According to GGA-PBEsol, GaAs2 (gallium arsenide) [Pa-3] has an arithmetic mean of the Voigt and Reuss shear moduli of 28.44 GPa, a Hill-averaged Young's modulus of 75.32 GPa, a single-crystal elastic constant C11 of 119.9 GPa, a single-crystal elastic constant C12 of 47.02 GPa, a single-crystal elastic constant C44 of 24.09 GPa and an isotropic Poisson ratio (VRH) of 0.324.

According to PET-MAD-S 1.6 (machine-learned potential), CsKLi4LaAcAs4 [Cm] has a Debye temperature (elastic) of 248.9 K.

At the rVV10 level, Sc2H2ClBr3 [P3m1] shows a single-crystal elastic constant C13 of 9.52 GPa, a single-crystal elastic constant C33 of 39.40 GPa, a single-crystal elastic constant C44 of 6.93 GPa and an isotropic Poisson ratio (VRH) of 0.274.

According to r²SCAN, YCsSeTe [R3m] has a softest optical mode frequency at q = 0 (negative if unstable) of 54.18 cm^-1, a mean electronic dielectric constant ε∞ of 5.475, a long-wavelength refractive index n∞ averaged over polarisation directions of 2.340 and a Δn (ne − no) of -0.246.

According to HSE, NbIr5Al4 intermetallic [P4/mmm] has a density of states N(E) averaged over approximately EF ± 0.2 eV of 0.167 states/eV per atom.

At the GGA-PBEsol level, W2Mn3CoGa2 intermetallic [I4mm] shows a ρ_calc of 12.22 g cm⁻³, a mean nearest-neighbour (NN) spacing of 2.502 angstrom, an a-axis lattice constant of 4.178 angstrom, a unit-cell edge length c of 11.38 angstrom, a mean Co–neighbor distance (12 nearest neighbors) of 2.653 angstrom and a mean Mn–neighbor distance (12 nearest neighbors) of 2.651 angstrom.

At the rev-vdW-DF2 level, KBiTe2 [R3m] (at 3 GPa) shows a theoretical electronic band gap of 1.14 eV.

At the revTPSS level, Mg2NiCu3 intermetallic [R-3m] shows a density of states N(E) averaged over approximately EF ± 0.2 eV of 0.355 states/eV per atom.

At the PET-OMAD-S (machine-learned potential) level, ZrSnI4Cl2 [P-1] shows a S-wave velocity of the polycrystalline material of 1.331 km/s and a Debye temperature (elastic) of 133.7 K.

According to PET-OMat-S (machine-learned potential), Sc2RuCd2 intermetallic [I4/mmm] (remark: without LO-TO splitting) has a maximum zone-center phonon frequency (no LO-TO splitting) of 290 cm^-1.

At the r²SCAN level, Sc3GaN4 [Pmmm] shows a theoretical electronic band gap of 0.91 eV.

According to r2SCAN+D3(BJ)-ATM, aluminium orthovanadate [F-43m] (remark: doubtful) has a hole effective mass mh* harmonically averaged over directions of 1.815 mₑ.

At the GGA-PBEsol level, RbLaIn2I6 (rubidium lanthanum indium iodide) [R3] (remark: without LO-TO splitting) shows a maximum zone-center phonon frequency (no LO-TO splitting) of 130 cm^-1.

At the SevenNet-0 (machine-learned potential) level, FeCo2PtN (iron cobalt platinum nitride) [P4/mmm] shows an average volume per atom of 10.7 Å3/atom.

Experiment gives unstrained LiO (P63/mmc) an optical gap of 3.0 eV (powder, 295 K, UV/Vis diffuse reflectance). At the TASK level, hexagonal dilithium peroxide (+1.6% biaxial strain in the (10-10) plane, other dimensions held) shows a theoretical minimum direct energy gap of 3.304 eV.

At the HSE level, SnAu2BaS2Se2 [C2] (on the lattice of BaAg2SnS2Se2) shows a theoretical minimum direct energy gap of 0.853 eV.